DFT results

DFT (PBEsol) run on cubic Sn3SiGe4 [#215] finished: volume per atom = 27 Å3/atom
DFT (PBE) run on cubic perovskite SrNbO3 finished: volume per atom = 13 Å3/atom [measured: SrNbO3 (Pnma): volume 13.07 Å³/atom (diffraction)]
MACE-MPA-0 (machine-learned potential) run on SnGeSi4 [P-1], -0.5% uniaxial strain along [010] finished: E_strained − E_unstrained = 0.190 meV/atom, axial stress under uniaxial loading (tensile positive) = -0.519 GPa
PET-OMat-S (machine-learned potential) run on trigonal Hg2Zn2S3Se [#156] finished: lowest ω_opt(Γ) (< 0 if imaginary) = 25.33 1/cm